First-principles data

According to DFT-PBE, a (010)-oriented surface of Fe2GaN3 (Imm2) (9.4 Å slab) (remark: doubtful) has a theoretical band gap of 0.00 eV.
At the DFT-HSE06 level, the (11-20) surface of KSbO3 (R-3) (11.0 Å film) shows a theoretical band gap of 3.90 eV.
At the r²SCAN+D3(BJ) level, a sheet of Ga2SeS (P3m1) (2 layers) shows a theoretical band gap of 2.10 eV.
According to HSE06@PBE, the (001) surface of NaZnF3 (Pnma) (5.4 Å film) has a theoretical band gap of 6.29 eV.
At the PBE0@PBE level, a sheet of Bi4S3Se3 (Pm) (1 layer) shows a theoretical band gap of 2.29 eV.
When bulk AlN (P63mc) is measured, the band gap is 5.9 eV. According to HSE06@PBE, a (11-20)-oriented surface of AlN (9.4 Å slab) has a theoretical band gap of 4.23 eV.
At the DFT-PBE level, ordered Sn0.5Ge0.5O2 (Cmmm) shows a theoretical band gap of 0.85 eV.
In the lab, bulk ThOSe (P4/nmm) shows a band gap of 1.65 eV (single crystal, single-crystal optical absorption). At the DFT (LDA) level, a (100)-oriented surface of ThOSe (P4/nmm) (4.0 Å slab) shows a theoretical band gap of 2.68 eV.
At the mBJ level, Si3GeAs4O2 (P1) shows a theoretical band gap of 1.32 eV.
At the DFT-PBE level, MgZn2S3 (Cm) shows a theoretical band gap of 2.61 eV.
According to HSE03, a (11-20)-oriented surface of ordered Cd0.5Zn0.5O (P3m1) (6.9 Å slab) has a theoretical band gap of 1.99 eV.
At the DFT-r2SCAN level, a (100)-oriented surface of ordered Si0.5Ge0.5O2 (P2_1) (4.3 Å slab) shows a theoretical band gap of 5.12 eV.
At the DFT (LDA) level, a (111) film of CeAl3 (about 10 Å thick, with La for the outermost Ce) shows a theoretical band gap of 0.00 eV.
In the lab, Hf0.5Ti0.5O2 (orthorhombic, Pbcn) shows an optical gap of 3.42 eV (film, annealed, indirect allowed transition, XPS Hf:Ti 0.38:0.62, optical absorption). According to DFT-PBE, a (001)-oriented surface of ordered Hf0.5Ti0.5O2 (P2/c) (10.2 Å slab) has a theoretical band gap of 2.19 eV.
At the DFT-r2SCAN level, PdPtSi (Pm) shows a theoretical band gap of 0.00 eV.
Measurements on HgS (P3221) find a band gap of 2.0 eV. According to DFT (LDA), α-HgS has a theoretical band gap of 0.92 eV.
According to DFT-PBEsol, a thin film exposing the (001) face of GeO2 (slab thickness of about 7 Å) has a theoretical band gap of 0.59 eV.
Measurements on Sb2S3 (Pnma) find a band gap of 1.71 eV (stibnite, orthorhombic, powder, UV-vis reflectance). At the PBE+D3(BJ) level, Sb2S3 (Pnma) shows a theoretical band gap of 1.20 eV.
In experiments on WSi2 (hexagonal, P6222), the band gap is 0.4 eV (film, resistivity vs temperature). At the DFT (LDA) level, the (11-20) surface of hexagonal WSi2 (P6222) (3.1 Å film) shows a theoretical band gap of 0.00 eV.
As measured, bulk GaP0.5As0.5 (alloy, F-43m) has a band gap of 2.0 eV (300 K). According to DFT (LDA), a (11-20)-oriented surface of CuPt-ordered GaP0.5As0.5 (6.0 Å slab) has a theoretical band gap of 0.38 eV.
According to DFT (LDA), a nanosheet of WMoS3Se (Cm) (1-layer) has a theoretical band gap of 1.83 eV.
In the lab, bulk PbS (Fm-3m) shows a band gap of 0.42 eV (300 K). According to LAK, a (001)-oriented surface of galena (PbS) (Fm-3m) (11.8 Å slab) has a theoretical band gap of 2.06 eV.
At the DFT (LDA) level, the (010) surface of InGaAl2N4 (Cm) (4.8 Å film) shows a theoretical band gap of 1.02 eV.
Measurements on CdS (P63mc) find a band gap of 2.58 eV (at 1.3 K). According to DFT-r2SCAN, wurtzite CdS (P63mc) has a theoretical band gap of 1.62 eV.
In experiments on bulk Cs2HfCl6 (Fm-3m), the optical gap is 5.6 eV (powder, photoluminescence excitation maximum of the intrinsic 375 nm emission). According to optB88-vdW, a (111)-oriented surface of vacancy-ordered double perovskite Cs2HfCl6 (6.0 Å slab) has a theoretical band gap of 4.39 eV.
According to DFT-PBE, ordered SnS1.5Te0.5 (Imm2) has a theoretical band gap of 0.00 eV.
According to PBE+D3(BJ), a sheet of BiSb5Se3Te6 (Cm) (2 layers) has a theoretical band gap of 0.40 eV.
At the DFT-r2SCAN level, WSiO4 (I4_1md) shows a theoretical band gap of 0.77 eV.
According to DFT-HSE06, ScInSi2O7 (C2) has a theoretical band gap of 5.26 eV.
At the DFT-PBEsol level, Al3GaSbAs3 (R3m) shows a theoretical band gap of 0.53 eV.
According to DFT-r2SCAN, a nanosheet of ordered AlSe0.5S0.5 (P-3m1) (layer count 3) has a theoretical band gap of 1.81 eV.
Experiment gives ZnGeN2 (Pna21) a band gap of 3.2 eV. At the HSE06@PBE level, orthorhombic ZnGeN2 (Pna21) shows a theoretical band gap of 3.00 eV.